Relaxed structures from a DFT study of Ru on Sc's site in Sc2O3 (Ia-3)

They can include metastable forms and reference structures, such as a clean host or a free molecule. Learned potentials proposed many of the starting structures, and made any amorphous part.

A periodic cell (O48RuSc31, charge +2, net moment 3 μB), relaxed in DD-RSH-CAM with forces of up to 0.10 eV/Å left:
80
Lattice="0 0 -9.8336 0 9.8336 0 9.8336 0 0" pbc="T T T"
Sc 2.479 2.83 -9.786
O 8.55 8.611 -9.034
O 3.558 1.307 -8.895
O 6.314 3.619 -8.898
O 1.38 6.253 -8.888
O 9.029 1.283 -8.614
O 5.86 6.311 -8.555
O 1.221 9.031 -8.553
O 6.253 0.947 -8.454
O 0.94 3.56 -8.529
O 8.536 5.912 -8.46
O 3.92 8.457 -8.54
O 3.622 3.979 -8.446
Sc 4.934 2.474 -7.719
Sc 0.001 7.349 -7.732
Sc 2.829 0.049 -7.357
Sc 2.117 4.936 -7.361
Sc 7.026 4.931 -7.373
Sc 7.729 9.83 -7.352
Sc 0.049 2.478 -7.006
Sc 4.903 7.371 -7.03
O 1.306 0.941 -6.276
O 8.552 3.971 -6.315
O 3.618 5.87 -6.294
O 8.885 8.452 -6.256
O 6.214 8.896 -6.317
O 3.978 1.389 -6.213
O 5.868 3.542 -6.217
O 0.936 6.315 -6.217
O 8.455 1.296 -5.915
O 1.388 3.623 -5.858
O 6.29 6.214 -5.872
O 3.52 8.552 -5.864
Sc 4.915 -0.001 -4.919
Sc 9.832 0 -4.92
Sc 2.473 2.118 -4.901
Sc 7.37 2.807 -4.932
Sc 4.915 4.916 -4.919
Sc 9.832 4.917 -4.92
Sc 2.461 7.027 -4.905
Sc 7.358 7.715 -4.939
O 6.31 1.281 -3.975
O 3.54 3.619 -3.967
O 8.443 6.21 -3.981
O 1.375 8.537 -3.924
O 0.947 1.38 -3.583
O 8.895 3.518 -3.621
O 3.963 6.292 -3.622
O 5.854 8.444 -3.626
O 8.525 8.891 -3.563
O 3.617 0.937 -3.521
O 6.213 3.963 -3.545
O 1.279 5.861 -3.524
Sc 4.928 2.462 -2.809
Sc 9.783 7.353 -2.832
Sc 2.103 0.002 -2.486
Sc 2.806 4.904 -2.465
Sc 7.714 4.897 -2.478
Sc 7.003 9.784 -2.482
Sc 9.83 2.483 -2.106
Sc 4.896 7.358 -2.12
O 1.295 3.921 -1.38
O 6.209 5.855 -1.392
O 3.579 8.886 -1.383
O 8.61 0.802 -1.286
O 5.911 1.376 -1.299
O 3.971 3.521 -1.283
O 8.89 6.273 -1.31
O 0.801 8.55 -1.224
O 8.452 3.58 -0.95
O 3.517 6.215 -0.94
O 6.272 8.526 -0.944
O 1.282 1.222 -0.804
Sc 7.352 7.005 -0.052
Ru -0.001 0 -0.003
Sc 4.916 0 -0.002
Sc 7.348 2.103 0
Sc 0 4.917 -0.003
Sc 4.915 4.916 -0.003
Sc 2.482 7.73 -0.005

A periodic cell (O48RuSc31, charge +1, net moment 2 μB), relaxed in DD-RSH-CAM with forces of up to 0.20 eV/Å left:
80
Lattice="0 0 -9.8336 0 9.8336 0 9.8336 0 0" pbc="T T T"
Sc 7.364 2.103 -9.829
Sc 2.461 2.813 -9.809
O 8.519 8.592 -8.967
O 3.543 1.298 -8.898
O 6.307 3.621 -8.894
O 1.381 6.233 -8.892
O 8.963 1.311 -8.594
O 6.231 0.943 -8.455
O 0.937 3.544 -8.538
O 3.62 3.973 -8.452
O 8.538 5.894 -8.456
O 5.86 6.312 -8.549
O 3.937 8.453 -8.541
O 1.24 8.964 -8.525
Sc 4.925 2.466 -7.723
Sc 0.003 7.363 -7.734
Sc 2.812 0.028 -7.373
Sc 2.109 4.924 -7.37
Sc 7.024 4.927 -7.376
Sc 7.73 9.828 -7.367
Sc 0.025 2.464 -7.024
Sc 4.905 7.372 -7.026
O 1.296 0.939 -6.292
O 8.546 3.972 -6.313
O 3.618 5.863 -6.298
O 6.211 8.891 -6.312
O 3.971 1.385 -6.215
O 5.862 3.538 -6.216
O 0.941 6.309 -6.215
O 8.889 8.452 -6.235
O 8.454 1.294 -5.897
O 1.383 3.62 -5.862
O 6.295 6.213 -5.867
O 3.521 8.548 -5.865
Sc -0.001 -0.001 -4.918
Sc 4.916 0.001 -4.919
Sc 2.465 2.112 -4.909
Sc 7.371 2.808 -4.931
Sc 4.916 4.917 -4.92
Sc 9.832 4.917 -4.919
Sc 2.46 7.025 -4.909
Sc 7.366 7.722 -4.928
O 6.311 1.285 -3.974
O 3.538 3.62 -3.972
O 8.447 6.213 -3.977
O 1.379 8.539 -3.942
O 0.942 1.382 -3.603
O 8.89 3.523 -3.624
O 3.969 6.295 -3.622
O 5.859 8.449 -3.623
O 3.621 0.942 -3.526
O 6.213 3.97 -3.54
O 1.286 5.862 -3.525
O 8.533 8.896 -3.546
Sc 4.928 2.46 -2.811
Sc 9.804 7.37 -2.817
Sc 2.101 0.006 -2.473
Sc 2.806 4.905 -2.463
Sc 7.722 4.908 -2.469
Sc 7.018 9.806 -2.465
Sc 9.827 2.47 -2.104
Sc 4.908 7.367 -2.115
O 1.293 3.94 -1.381
O 6.212 5.859 -1.388
O 3.599 8.889 -1.385
O 8.592 0.868 -1.314
O 5.893 1.38 -1.295
O 3.971 3.522 -1.288
O 8.895 6.29 -1.301
O 0.869 8.521 -1.245
O 1.31 1.24 -0.871
O 8.45 3.6 -0.947
O 3.523 6.212 -0.945
O 6.288 8.534 -0.94
Sc 4.917 4.917 -0.002
Sc 9.831 4.916 -0.002
Sc 7.37 7.018 -0.03
Sc 2.469 7.731 -0.009
Sc 4.915 9.832 -0.003
Ru 9.832 9.832 -0.002

A periodic cell (O48RuSc31, net moment 1 μB), relaxed in DD-RSH-CAM with forces of up to 0.10 eV/Å left:
80
Lattice="0 0 -9.8336 0 9.8336 0 9.8336 0 0" pbc="T T T"
Sc 7.386 2.09 -9.827
Sc 2.45 2.808 -9.824
O 3.535 1.3 -8.894
O 6.3 3.622 -8.894
O 1.377 6.222 -8.895
O 8.47 8.563 -8.918
O 6.21 0.941 -8.453
O 8.893 1.377 -8.545
O 0.938 3.544 -8.539
O 3.616 3.976 -8.453
O 8.533 5.875 -8.455
O 5.857 6.308 -8.545
O 3.96 8.459 -8.54
O 1.274 8.916 -8.482
Sc 4.917 2.462 -7.731
Sc 9.832 7.388 -7.747
Sc 2.802 0.014 -7.383
Sc 7.741 0.004 -7.389
Sc 2.101 4.925 -7.376
Sc 7.018 4.922 -7.379
Sc 0.003 2.456 -7.03
Sc 4.909 7.381 -7.027
O 1.292 0.944 -6.296
O 8.537 3.976 -6.306
O 3.617 5.863 -6.3
O 6.209 8.895 -6.306
O 3.969 1.385 -6.215
O 5.856 3.537 -6.214
O 0.936 6.308 -6.217
O 8.888 8.454 -6.224
O 8.451 1.298 -5.865
O 1.381 3.626 -5.861
O 6.294 6.215 -5.864
O 3.525 8.545 -5.865
Sc 4.913 0.002 -4.919
Sc 9.829 0.002 -4.919
Sc 2.455 2.108 -4.913
Sc 7.373 2.812 -4.92
Sc 4.913 4.92 -4.92
Sc 9.829 4.919 -4.919
Sc 2.452 7.027 -4.918
Sc 7.369 7.731 -4.925
O 6.299 1.294 -3.974
O 3.532 3.624 -3.974
O 8.444 6.212 -3.978
O 1.374 8.54 -3.973
O 0.936 1.385 -3.615
O 8.889 3.53 -3.621
O 3.968 6.299 -3.624
O 5.856 8.452 -3.623
O 3.616 0.944 -3.534
O 6.207 3.975 -3.538
O 1.288 5.863 -3.533
O 8.533 8.894 -3.542
Sc 4.915 2.456 -2.81
Sc 9.821 7.382 -2.808
Sc 2.805 4.915 -2.459
Sc 7.724 4.913 -2.462
Sc 7.022 9.824 -2.456
Sc 2.084 0.001 -2.45
Sc 9.826 2.45 -2.091
Sc 4.907 7.377 -2.108
O 8.551 0.921 -1.357
O 1.29 3.964 -1.381
O 6.207 5.861 -1.386
O 3.614 8.896 -1.386
O 5.865 1.379 -1.298
O 3.968 3.531 -1.293
O 8.887 6.294 -1.3
O 0.933 8.462 -1.294
O 1.354 1.275 -0.921
O 8.448 3.616 -0.944
O 3.525 6.215 -0.944
O 6.29 8.537 -0.944
Sc 4.912 0.002 -0.003
Ru 9.829 0.002 -0.003
Sc 4.913 4.919 -0.001
Sc 9.828 4.92 -0.002
Sc 7.376 7.028 -0.015
Sc 2.44 7.747 -0.011

A periodic cell (O48RuSc31, charge -2, net moment 1 μB), relaxed in DD-RSH-CAM:
80
Lattice="0 0 -9.8336 0 9.8336 0 9.8336 0 0" pbc="T T T"
Ru 9.825 0.007 -9.826
Sc 7.392 7.047 -9.831
O 3.518 1.298 -8.886
O 6.263 3.631 -8.899
O 1.376 6.187 -8.898
O 8.338 8.515 -8.788
O 6.151 0.929 -8.46
O 0.945 3.537 -8.536
O 3.613 3.975 -8.451
O 8.53 5.839 -8.462
O 5.858 6.298 -8.539
O 4.01 8.461 -8.534
O 8.624 1.671 -8.366
O 1.353 8.793 -8.381
Sc 9.816 7.423 -7.753
Sc 4.904 2.453 -7.736
Sc 7.732 0.058 -7.407
Sc 2.092 4.92 -7.387
Sc 7.019 4.905 -7.388
Sc 2.787 9.828 -7.398
Sc 9.812 2.469 -7.016
Sc 4.929 7.393 -7.027
O 1.291 0.952 -6.306
O 8.525 4.001 -6.27
O 3.624 5.859 -6.31
O 6.214 8.906 -6.291
O 3.968 1.39 -6.208
O 5.854 3.533 -6.212
O 0.932 6.298 -6.225
O 8.893 8.467 -6.201
O 1.388 3.636 -5.851
O 6.3 6.215 -5.864
O 3.544 8.536 -5.864
O 8.463 1.305 -5.777
Sc 4.913 0.002 -4.92
Sc 9.83 0.002 -4.919
Sc 2.443 2.094 -4.913
Sc 7.382 2.816 -4.898
Sc 4.914 4.919 -4.921
Sc 9.83 4.919 -4.918
Sc 2.446 7.021 -4.941
Sc 7.383 7.744 -4.925
O 1.369 8.532 -4.057
O 6.282 1.302 -3.974
O 3.529 3.623 -3.976
O 8.438 6.202 -3.989
O 0.934 1.372 -3.637
O 8.893 3.54 -3.612
O 1.301 5.839 -3.566
O 3.973 6.302 -3.627
O 5.857 8.448 -3.632
O 3.613 0.933 -3.548
O 6.202 3.978 -3.529
O 8.536 8.887 -3.531
Sc 4.896 2.443 -2.811
Sc 0.015 7.371 -2.822
Sc 2.804 4.928 -2.45
Sc 7.733 4.92 -2.452
Sc 7.036 0.009 -2.441
Sc 2.092 9.784 -2.435
Sc 0.009 2.414 -2.085
Sc 4.922 7.385 -2.104
O 8.47 1.045 -1.456
O 1.188 8.183 -1.466
O 1.292 3.998 -1.374
O 6.209 5.861 -1.388
O 3.67 8.904 -1.384
O 5.812 1.374 -1.306
O 3.967 3.541 -1.3
O 8.882 6.303 -1.303
O 1.482 1.321 -1.046
O 6.307 8.539 -0.952
O 8.45 3.652 -0.942
O 3.558 6.204 -0.943
Sc 4.911 0.001 -0.004
Sc 7.381 2.12 -0.009
Sc 2.431 2.787 -0.009
Sc 4.912 4.918 -0.001
Sc 9.828 4.92 -0.001
Sc 2.443 7.719 -0.001

A periodic cell (O48RuSc31, charge -3, net moment 2 μB), relaxed in DD-RSH-CAM with forces of up to 0.10 eV/Å left:
80
Lattice="0 0 -9.8336 0 9.8336 0 9.8336 0 0" pbc="T T T"
Sc 2.355 2.726 -9.755
Sc 4.905 4.877 -9.818
Sc 9.827 4.912 -9.812
Sc 7.387 7.017 -9.786
Sc 2.434 7.721 -9.81
Sc 4.928 9.814 -9.827
Ru 0.309 0.667 -9.744
O 3.576 1.268 -8.861
O 6.282 3.595 -8.882
O 1.379 6.191 -8.895
O 8.278 8.424 -8.693
O 6.183 0.904 -8.452
O 0.906 3.636 -8.452
O 5.851 6.255 -8.512
O 4.04 8.434 -8.527
O 8.681 1.547 -8.406
O 3.612 3.943 -8.42
O 8.527 5.795 -8.437
O 1.402 8.716 -8.285
Sc 4.926 2.423 -7.731
Sc 9.813 7.402 -7.734
Sc 2.093 4.923 -7.372
Sc 7.028 4.87 -7.369
Sc 2.801 9.807 -7.396
Sc 7.719 9.819 -7.385
Sc 0.034 2.406 -7.044
Sc 4.937 7.361 -7.011
O 1.317 0.916 -6.276
O 8.538 3.96 -6.262
O 3.643 5.835 -6.284
O 6.221 8.865 -6.278
O 3.99 1.366 -6.204
O 5.869 3.504 -6.188
O 0.943 6.266 -6.199
O 8.902 8.43 -6.16
O 8.472 1.273 -5.792
O 1.406 3.601 -5.83
O 6.315 6.182 -5.838
O 3.564 8.504 -5.841
Sc 2.456 2.067 -4.911
Sc 7.416 2.786 -4.878
Sc 0.01 4.879 -4.9
Sc 4.929 4.886 -4.898
Sc 2.462 6.981 -4.925
Sc 7.4 7.708 -4.897
Sc 0.003 9.812 -4.905
Sc 4.933 9.812 -4.926
O 1.379 8.485 -4.057
O 6.291 1.277 -3.979
O 3.539 3.593 -3.959
O 8.461 6.184 -3.968
O 0.942 1.333 -3.671
O 3.65 0.894 -3.581
O 8.915 3.531 -3.599
O 3.99 6.269 -3.603
O 5.867 8.416 -3.625
O 6.219 3.952 -3.514
O 1.315 5.817 -3.534
O 8.549 8.854 -3.507
Sc 4.893 2.424 -2.792
Sc 0.039 7.362 -2.786
Sc 7.034 0 -2.45
Sc 2.171 9.729 -2.491
Sc 2.822 4.893 -2.405
Sc 7.749 4.896 -2.43
Sc 0.087 2.38 -2.065
Sc 4.944 7.349 -2.082
O 8.418 1.117 -1.572
O 6.213 5.831 -1.366
O 1.143 8.276 -1.404
O 3.699 8.85 -1.385
O 5.8 1.346 -1.296
O 1.828 1.384 -1.277
O 4.013 3.549 -1.297
O 1.302 4.009 -1.324
O 8.887 6.313 -1.281
O 8.434 3.675 -0.918
O 3.558 6.188 -0.918
O 6.334 8.516 -0.946
Sc 7.419 2.094 -0.043

A periodic cell (O48RuSc31, charge -4, net moment 1 μB), relaxed in DD-RSH-CAM with forces of up to 0.12 eV/Å left:
80
Lattice="0 0 -9.8336 0 9.8336 0 9.8336 0 0" pbc="T T T"
Sc 0.015 4.904 -9.83
Sc 4.972 4.946 -9.832
Sc 2.495 7.68 -9.728
O 6.3 3.629 -8.893
O 1.411 6.136 -8.863
O 3.517 1.319 -8.85
O 8.313 8.471 -8.694
O 0.977 3.51 -8.525
O 8.549 5.827 -8.483
O 5.852 6.289 -8.521
O 4.064 8.487 -8.494
O 6.165 0.951 -8.446
O 8.694 1.605 -8.428
O 3.662 4 -8.428
O 1.446 8.683 -8.238
Sc 4.917 2.457 -7.721
Sc 9.827 7.419 -7.733
Sc 7.749 0.048 -7.419
Sc 2.108 4.904 -7.363
Sc 7.037 4.936 -7.411
Sc 2.812 9.816 -7.361
Sc 9.811 2.473 -7.029
Sc 4.951 7.392 -7.018
O 1.307 0.975 -6.333
O 8.531 4.009 -6.275
O 3.624 5.864 -6.287
O 6.219 8.911 -6.288
O 3.998 1.394 -6.193
O 5.868 3.541 -6.207
O 0.93 6.287 -6.208
O 8.926 8.471 -6.215
O 6.298 6.203 -5.869
O 8.467 1.332 -5.818
O 1.39 3.641 -5.846
O 3.556 8.532 -5.829
Sc 7.385 7.757 -4.965
Sc -0.001 0.025 -4.931
Sc 4.919 0.006 -4.885
Sc 2.458 2.104 -4.916
Sc 7.389 2.814 -4.886
Sc 0.007 4.946 -4.888
Sc 4.923 4.92 -4.909
Sc 2.416 7.021 -4.908
O 6.264 1.32 -3.998
O 3.541 3.627 -3.971
O 8.424 6.237 -3.975
O 1.335 8.53 -4.029
O 8.42 8.986 -3.76
O 0.948 1.44 -3.707
O 8.909 3.56 -3.609
O 1.336 5.808 -3.582
O 3.978 6.303 -3.616
O 5.831 8.426 -3.612
O 3.61 0.929 -3.549
O 6.212 3.977 -3.53
Sc 4.902 2.418 -2.808
Sc 9.702 7.527 -2.744
Sc 7.76 4.905 -2.441
Sc 2.814 4.954 -2.445
Sc 7.073 9.73 -2.399
Sc 2.019 9.763 -2.384
Sc 0.084 2.415 -2.104
Sc 4.901 7.392 -2.076
O 8.393 1.19 -1.589
O 1.327 4.044 -1.361
O 6.243 5.88 -1.402
O 5.794 1.369 -1.29
O 4.016 3.575 -1.301
O 8.935 6.183 -1.323
O 1.214 8.057 -1.317
O 3.636 8.899 -1.347
O 1.651 1.456 -1.127
Ru 9.511 9.42 -1.042
O 8.473 3.64 -0.913
O 3.589 6.204 -0.908
O 6.192 8.529 -0.898
Sc 7.525 7.159 -0.12
Sc 4.886 0.025 0
Sc 7.39 2.124 -0.004
Sc 2.489 2.837 -0.012

A periodic cell (O48RuSc31, charge +4, net moment 1 μB), relaxed in HSE06 with forces of up to 0.42 eV/Å left:
80
Lattice="0 0 -9.8336 0 9.8336 0 9.8336 0 0" pbc="T T T"
Sc 7.32 2.136 -9.823
Sc 2.422 2.914 -9.825
Sc 9.816 4.944 -9.832
O 3.376 1.239 -8.982
O 8.526 8.623 -9.041
O 6.343 3.635 -8.886
O 1.375 6.294 -8.888
O 9.049 1.274 -8.623
O 5.847 6.317 -8.561
O 6.194 0.966 -8.451
O 0.918 3.59 -8.538
O 8.534 5.924 -8.452
O 3.894 8.46 -8.541
O 1.16 9.123 -8.535
O 3.634 3.9 -8.427
Sc 9.813 7.336 -7.707
Sc 5.008 2.545 -7.642
Sc 7.045 4.962 -7.359
Sc 2.11 4.942 -7.35
Sc 2.796 9.822 -7.278
Sc 7.703 9.829 -7.328
Sc 0.044 2.5 -7.002
Sc 4.896 7.356 -7.033
O 1.287 0.931 -6.276
O 3.962 1.383 -6.29
O 8.555 3.982 -6.315
O 3.62 5.859 -6.305
O 8.876 8.461 -6.252
O 6.2 8.892 -6.331
O 5.882 3.55 -6.2
O 0.931 6.323 -6.213
O 8.444 1.3 -5.922
O 1.391 3.626 -5.865
O 6.296 6.222 -5.868
O 3.511 8.548 -5.844
Sc 4.928 -0.001 -4.93
Sc 9.822 0.007 -4.907
Sc 2.466 2.131 -4.91
Sc 7.387 2.809 -4.919
Sc 4.914 4.933 -4.904
Sc 9.832 4.922 -4.921
Sc 2.452 7.023 -4.893
Sc 7.354 7.713 -4.943
O 6.313 1.278 -3.989
O 3.54 3.622 -3.981
O 8.436 6.214 -3.981
O 1.377 8.545 -3.904
O 3.63 0.944 -3.551
O 0.956 1.397 -3.574
O 8.903 3.521 -3.622
O 3.964 6.298 -3.62
O 5.853 8.45 -3.631
O 6.215 3.967 -3.539
O 1.277 5.859 -3.525
O 8.531 8.903 -3.543
Sc 4.934 2.475 -2.815
Sc 9.771 7.337 -2.844
Sc 2.141 0.022 -2.518
Sc 2.811 4.909 -2.486
Sc 7.711 4.898 -2.478
Sc 6.987 9.779 -2.517
Sc 0.018 2.528 -2.131
Sc 4.9 7.346 -2.129
O 1.277 3.956 -1.399
O 6.201 5.845 -1.394
O 3.585 8.891 -1.384
O 8.688 0.712 -1.283
O 5.932 1.379 -1.292
O 3.967 3.525 -1.285
O 8.885 6.286 -1.305
O 0.762 8.577 -1.19
O 8.454 3.553 -0.948
O 3.518 6.213 -0.933
O 6.282 8.524 -0.949
O 1.344 1.227 -0.77
Sc 7.343 6.994 -0.052
Sc 4.924 4.914 -0.011
Sc 2.515 7.707 -0.016
Sc 4.974 9.776 -0.032
Ru 9.823 9.83 -0.004

A periodic cell (O48RuSc31, charge +3, net moment 2 μB), relaxed in HSE06 with forces of up to 0.10 eV/Å left:
80
Lattice="0 0 -9.8336 0 9.8336 0 9.8336 0 0" pbc="T T T"
Sc 2.494 2.838 -9.779
Sc 2.524 7.706 -9.8
O 8.558 8.634 -9.073
O 3.561 1.301 -8.897
O 6.318 3.624 -8.901
O 1.391 6.245 -8.885
O 9.111 1.286 -8.663
O 5.855 6.316 -8.559
O 6.283 0.944 -8.464
O 0.93 3.543 -8.535
O 8.541 5.925 -8.456
O 3.934 8.45 -8.535
O 1.226 9.026 -8.545
O 3.626 3.978 -8.44
Sc 4.941 2.475 -7.718
Sc 0.016 7.33 -7.713
Sc 2.123 4.932 -7.356
Sc 7.03 4.936 -7.372
Sc 2.833 0.051 -7.346
Sc 7.709 9.82 -7.327
Sc 0.061 2.492 -6.99
Sc 4.901 7.361 -7.024
O 1.304 0.937 -6.275
O 8.558 3.975 -6.322
O 3.619 5.865 -6.295
O 8.888 8.449 -6.265
O 6.213 8.899 -6.323
O 3.983 1.394 -6.209
O 5.869 3.539 -6.218
O 0.939 6.317 -6.209
O 8.45 1.291 -5.937
O 1.395 3.625 -5.856
O 6.294 6.213 -5.87
O 3.515 8.554 -5.856
Sc 4.917 -0.001 -4.921
Sc 9.832 0 -4.919
Sc 2.477 2.121 -4.903
Sc 7.365 2.806 -4.941
Sc -0.001 4.911 -4.92
Sc 4.915 4.916 -4.92
Sc 2.469 7.024 -4.897
Sc 7.351 7.715 -4.938
O 6.315 1.278 -3.982
O 3.538 3.618 -3.968
O 8.434 6.204 -3.984
O 1.383 8.54 -3.896
O 0.947 1.387 -3.576
O 8.892 3.511 -3.63
O 3.964 6.292 -3.62
O 5.846 8.438 -3.629
O 8.525 8.893 -3.568
O 3.62 0.935 -3.515
O 6.215 3.968 -3.541
O 1.273 5.852 -3.522
Sc 9.765 7.333 -2.863
Sc 4.934 2.472 -2.811
Sc 2.128 0.022 -2.516
Sc 2.803 4.898 -2.466
Sc 7.708 4.894 -2.487
Sc 6.998 9.784 -2.493
Sc 9.818 2.501 -2.122
Sc 4.889 7.358 -2.12
O 1.292 3.911 -1.381
O 6.211 5.855 -1.401
O 3.539 8.887 -1.371
O 8.604 0.806 -1.3
O 5.902 1.383 -1.3
O 3.975 3.515 -1.28
O 8.91 6.31 -1.299
O 0.691 8.554 -1.173
O 8.446 3.593 -0.951
O 3.518 6.208 -0.935
O 6.267 8.531 -0.941
O 1.264 1.209 -0.761
Sc 7.332 6.994 -0.062
Sc 4.916 0.002 -0.003
Sc 7.322 2.123 -0.026
Sc 0.001 4.918 -0.003
Sc 4.918 4.913 -0.003
Ru 9.827 9.827 -0.006

A periodic cell (O48RuSc31, charge -5), relaxed in HSE06 with forces of up to 0.17 eV/Å left:
80
Lattice="0 0 -9.8336 0 9.8336 0 9.8336 0 0" pbc="T T T"
Sc 4.888 0.026 -9.832
Sc 7.386 2.112 -9.81
Sc 4.977 4.955 -9.83
Sc 2.476 7.699 -9.731
O 6.297 3.636 -8.889
O 1.414 6.133 -8.879
O 3.511 1.313 -8.846
O 8.241 8.489 -8.648
O 0.972 3.504 -8.533
O 8.545 5.84 -8.512
O 5.769 6.252 -8.479
O 4.073 8.493 -8.49
O 6.152 0.963 -8.418
O 8.711 1.597 -8.416
O 3.644 3.988 -8.43
O 1.455 8.688 -8.198
Sc 9.812 7.44 -7.757
Sc 4.908 2.47 -7.716
Sc 7.738 0.065 -7.392
Sc 2.099 4.911 -7.375
Sc 7.025 4.957 -7.433
Sc 2.824 9.816 -7.347
Sc 9.813 2.476 -7.025
Sc 4.944 7.393 -7.009
O 1.313 0.99 -6.34
O 8.531 4.023 -6.29
O 3.614 5.859 -6.288
O 6.213 8.927 -6.279
O 4.01 1.403 -6.182
O 5.856 3.552 -6.205
O 0.908 6.291 -6.223
O 8.945 8.473 -6.214
O 1.4 3.65 -5.85
O 6.296 6.207 -5.863
O 8.47 1.35 -5.803
O 3.562 8.535 -5.812
Sc 7.389 7.759 -4.973
Sc 0.007 0.033 -4.924
Sc 4.93 0.005 -4.859
Sc 2.468 2.118 -4.912
Sc 7.384 2.829 -4.891
Sc 0 4.947 -4.89
Sc 4.922 4.931 -4.901
Sc 2.409 7.009 -4.92
O 1.353 8.535 -4.086
O 6.278 1.332 -3.998
O 3.541 3.639 -3.973
O 8.409 6.23 -3.998
O 8.391 9.019 -3.807
O 0.971 1.472 -3.717
O 8.9 3.539 -3.615
O 1.344 5.785 -3.598
O 3.98 6.312 -3.608
O 5.828 8.414 -3.609
O 3.617 0.936 -3.529
O 6.204 3.991 -3.519
Sc 4.91 2.416 -2.803
Sc 9.704 7.564 -2.763
Sc 2.806 4.95 -2.437
Sc 7.772 4.898 -2.438
Sc 2 9.728 -2.397
Sc 7.127 9.718 -2.373
Sc 0.058 2.337 -2.087
Sc 4.909 7.399 -2.062
O 8.364 1.19 -1.499
O 1.322 3.993 -1.379
O 6.266 5.897 -1.4
O 8.993 6.157 -1.371
O 1.29 7.968 -1.394
O 5.779 1.389 -1.273
O 4.001 3.556 -1.296
O 3.655 8.913 -1.347
Ru 9.587 9.392 -1.108
O 1.555 1.356 -1.03
O 8.448 3.645 -0.903
O 3.59 6.199 -0.903
O 6.211 8.545 -0.895
Sc 7.647 7.256 -0.228
Sc 2.466 2.807 -0.02
Sc 0.009 4.894 -0.012

A periodic cell (O48RuSc31, charge +3, net moment 2 μB), relaxed in DD-RSH-CAM with forces of up to 0.13 eV/Å left:
80
Lattice="0 0 -9.8336 0 9.8336 0 9.8336 0 0" pbc="T T T"
Sc 2.497 2.823 -9.798
Sc 2.512 7.71 -9.819
O 8.558 8.69 -9.001
O 3.58 1.304 -8.893
O 6.295 3.631 -8.901
O 1.379 6.239 -8.882
O 9.174 1.431 -8.693
O 1.236 9.036 -8.577
O 6.32 0.959 -8.472
O 0.9 3.501 -8.539
O 8.536 5.934 -8.459
O 5.858 6.317 -8.548
O 3.931 8.454 -8.535
O 3.603 3.972 -8.447
Sc 4.936 2.481 -7.714
Sc 0.005 7.348 -7.72
Sc 2.117 4.94 -7.355
Sc 7.026 4.941 -7.368
Sc 2.839 0.049 -7.349
Sc 7.636 9.757 -7.276
Sc 4.879 7.348 -7.022
Sc 0.071 2.522 -6.929
O 1.308 0.939 -6.27
O 8.552 3.986 -6.298
O 3.606 5.859 -6.293
O 6.184 8.875 -6.298
O 3.985 1.384 -6.213
O 5.868 3.548 -6.222
O 0.937 6.318 -6.212
O 8.864 8.43 -6.241
O 8.447 1.283 -5.979
O 6.28 6.211 -5.867
O 3.511 8.549 -5.86
O 1.398 3.637 -5.843
Sc 2.481 2.112 -4.898
Sc 7.356 2.808 -4.938
Sc 4.912 4.915 -4.912
Sc 9.828 4.929 -4.906
Sc 2.46 7.025 -4.898
Sc 7.345 7.693 -4.911
Sc 0.003 9.816 -4.919
Sc 4.899 9.827 -4.903
O 6.316 1.274 -3.984
O 3.54 3.613 -3.964
O 8.435 6.205 -3.973
O 1.37 8.533 -3.918
O 0.943 1.372 -3.592
O 8.889 3.514 -3.628
O 3.96 6.289 -3.618
O 5.851 8.44 -3.618
O 8.523 8.89 -3.557
O 3.619 0.936 -3.525
O 6.216 3.959 -3.547
O 1.275 5.859 -3.517
Sc 4.925 2.47 -2.819
Sc 9.771 7.336 -2.847
Sc 2.124 0.002 -2.513
Sc 2.806 4.9 -2.462
Sc 7.709 4.899 -2.474
Sc 7.002 9.777 -2.489
Sc 0.003 2.496 -2.132
Sc 4.897 7.354 -2.118
O 1.295 3.915 -1.371
O 6.212 5.859 -1.385
O 3.568 8.879 -1.374
O 8.625 0.804 -1.281
O 5.899 1.377 -1.312
O 3.976 3.521 -1.284
O 8.892 6.282 -1.302
O 0.774 8.537 -1.224
O 8.45 3.58 -0.958
O 3.518 6.211 -0.936
O 6.277 8.531 -0.94
O 1.311 1.201 -0.84
Sc 7.28 2.154 -0.057
Sc 7.346 7.011 -0.051
Ru 0.051 9.804 -0.067
Sc 4.91 4.925 -0.003
Sc 9.826 4.922 -0.008
Sc 4.914 9.823 -0.009
